{"formula": "Al₂Co₈TiW", "sg": "P3m1, no. 156", "xc": "PET-OMat-S (machine-learned potential)", "volume [Å³ per atom]": 12}
{"formula": "Sn2Ge2SeTe3", "sg": "Cm", "xc": "r2SCAN meta-GGA", "volume [Å³ per atom]": 30}
{"formula": "GaBPAs", "sg": "Pmm2", "xc": "r2SCAN meta-GGA", "volume [Å³ per atom]": 17}
{"formula": "Sr2ZnO2Cl2", "sg": "C2/m", "xc": "SevenNet-l3i5 (machine-learned potential)", "volume [Å³ per atom]": 21}
{"formula": "HNaSe", "sg": "P4/nmm, no. 129", "xc": "BEEF-vdW", "remark": "doubtful: it relaxed to a cell whose proportions differ from the given one's by over 8%", "volume [Å³ per atom]": 26}
{"formula": "Au₃Ni₅Sn₄Zr₄", "sg": "P-43m, no. 215", "xc": "vdW-DF2", "volume [Å³ per atom]": 19}
{"formula": "Ag₂CuIn", "sg": "P3m1, no. 156", "case": "pressure: 16 GPa", "xc": "r2SCAN meta-GGA", "volume [Å³ per atom]": 15}
{"formula": "TiAu2", "sg": "I4/mmm", "case": "+0.75% biaxial strain in the (110) plane", "expt.": "unstrained TiAu2 (I4/mmm): volume = 16.74 Å³/atom (diffraction)", "xc": "r2SCAN meta-GGA", "volume [Å³ per atom]": 17}
{"formula": "BIn₄NP₄", "sg": "R3m, no. 160", "xc": "PET-OMat-S+D3(BJ) (machine-learned potential)", "volume [Å³ per atom]": 21}
{"formula": "Al₃C₃Sc", "sg": "P6₃/mmc, no. 194", "expt.": "volume = 11.68 Å³/atom (diffraction)", "xc": "DFT (PBEsol)", "volume [Å³ per atom]": 11}
{"formula": "MoO₆Sn₂", "sg": "P4₂/mnm, no. 136", "xc": "DFT (PBEsol)", "remark": "doubtful", "volume [Å³ per atom]": 12}
{"formula": "C₆H₈F₄Hg₂N₂", "sg": "P-1, no. 2", "xc": "r2SCAN+D3(BJ)", "volume [Å³ per atom]": 10}
{"formula": "GeNi", "sg": "C2/m, no. 12", "case": "+1.5% (001) biaxial strain", "expt.": "unstrained GeNi (Pnma): volume = 13.40 Å³/atom (diffraction)", "xc": "HSE06 hybrid DFT", "volume [Å³ per atom]": 13}
{"formula": "cubic BaSi₂", "case": "pressure: 1.5 GPa", "expt.": "BaSi2 (P-3m1) at ambient pressure: volume = 25.20 Å³/atom (diffraction)", "xc": "PET-OMat-S (machine-learned potential)", "volume [Å³ per atom]": 25}
{"formula": "Al₃Co₂Ni₃", "sg": "P4/mmm, no. 123", "xc": "DFT (PBEsol)", "volume [Å³ per atom]": 11}
{"formula": "Ag₃As₂Ce", "sg": "P-3m1, no. 164", "xc": "r2SCAN meta-GGA", "volume [Å³ per atom]": 21}
{"formula": "C15 Co₂Zr", "sg": "Fd-3m, no. 227", "case": "+0.5% (001) biaxial strain", "expt.": "unstrained Co2Zr (Fd-3m): volume = 13.89 Å³/atom (diffraction)", "xc": "r2SCAN meta-GGA", "volume [Å³ per atom]": 13}
{"formula": "CdCr₂O₆V", "sg": "R3, no. 146", "case": "+2% uniaxial deformation along [11-20]", "xc": "DFT (PBEsol)", "volume [Å³ per atom]": 10}
{"formula": "O₈Rb₂Se₂Sn", "sg": "R-3m, no. 166", "xc": "revTPSS", "volume [Å³ per atom]": 16}
{"formula": "LaHfBiO6", "sg": "P312", "xc": "DFT (PBEsol)", "volume [Å³ per atom]": 15}
{"formula": "Ge₂Ta₂W", "sg": "P4/mbm, no. 127", "xc": "DFT (PBEsol)", "volume [Å³ per atom]": 16}
{"formula": "MoPt₃", "sg": "Pm-3m, no. 221", "xc": "HSE06 hybrid DFT", "volume [Å³ per atom]": 15}
{"formula": "Ba₄Hf₃Te₁₀", "sg": "I4/mmm, no. 139", "xc": "PET-MAD-S 1.6 (machine-learned potential)", "volume [Å³ per atom]": 37}
{"formula": "Ag₂MoNi₄Ti", "sg": "P-4m2, no. 115", "xc": "DFT (PBEsol)", "volume [Å³ per atom]": 13}